Calculated properties

Co$_2$Fe$_3$ [C2/m, #12], +1% biaxial strain parallel to (010) by PBE => net magnetization 2.27 Bohr magnetons per atom
BiCa$_6$Cl$_6$P [P4/mmm, #123] by PET-OMAD-S (machine-learned potential) => single-crystal elastic constant C44 17.46 GPa, Voigt-Reuss-Hill Poisson ratio ν$_{VRH}$ 0.236, v$_L$ (polycrystal) 4.847 km/s, polycrystalline shear wave velocity 2.849 km/s, θ$_D$^el 311.0 K
HfN$_2$Zr [P4/mmm, #123] by PBEsol => ΔE$_f$ -1.97 eV atom⁻¹
GeHfO$_8$Si$_2$ [Pm, #6] by MACE-MPA-0 (machine-learned potential) => Hill-averaged shear modulus G$_H$ 146.6 GPa, E$_{VRH}$ 365.0 GPa
NbTa$_2$W$_3$ [Cmmm, #65] by LDA (remark: doubtful: it includes the strain energy of another functional's geometry) => ΔE$_f$ -0.05 eV atom⁻¹
GaN$_5$Sc$_3$Y [Cm, #8] by PBE => computed E$_g$^dir 1.216 eV
WC-type NNb [P$\bar{6}$m2, #187] by PBEsol => bulk modulus 341 GPa [experimental value: NNb (hexagonal epsilon-NNb, P63/mmc): bulk modulus 373.3 GPa (ceramic, 300 K, ultrasonic interferometry)]
Al$_3$As$_3$B$_2$Sb$_2$ [R3m, #160] by PBEsol => computed band gap E$_g$ 0.00 eV
Ba$_2$CoO$_6$W [Fm$\bar{3}$m, #225] by WC => net magnetization 0.30 Bohr magnetons per atom [experimental value: saturation moment per atom 0.21 μB (in a saturating field, 1.6 K, pulsed-field magnetization)]
ordered Al0.5Ga0.5Bi [P3m1] by PBE => calculated density 6.396 g/cm^3, average nearest-neighbor distance 2.785 Å, a 4.544 Å, lattice parameter c 7.473 Å, mean distance d$_{avg}$ of the 4 nearest atoms from the Al site 2.787 Å
InAlSb2 [Cm] by PET-MAD-S 1.6 (machine-learned potential) => cell volume per atom 32.1 Å3/atom
tetragonal BaTiO3 [P4mm], +1.6% biaxial strain in the (100) plane by rigid-ion Morse (force field) (remark: doubtful) => strain energy per atom 4.054 meV per atom, average in-plane stress (tensile positive) 3.093 GPa
GaInTe$_2$ [P4/mmm, #123] by r2SCAN => a 4.290 Å, lattice parameter c 6.075 Å, calculated density 6.532 g/cm^3, average nearest-neighbor distance 3.033 Å
CoFeNi [Imm2, #44], +2% biaxial strain parallel to (001) by MEAM (force field) => cell volume per atom 11.6 Å3/atom
Cr3Si-type PtTi$_3$ by r2SCAN => cell volume per atom 15.9 Å3/atom [experimental value: volume 15.91 Å³/atom (diffraction)]
cubic O$_3$SnSr, +2% [001] uniaxial strain by rigid-ion Morse (force field) => cell volume per atom 13.6 Å3/atom [experimental value: unstrained O3SnSr (Pnma): volume 13.07 Å³/atom (diffraction)]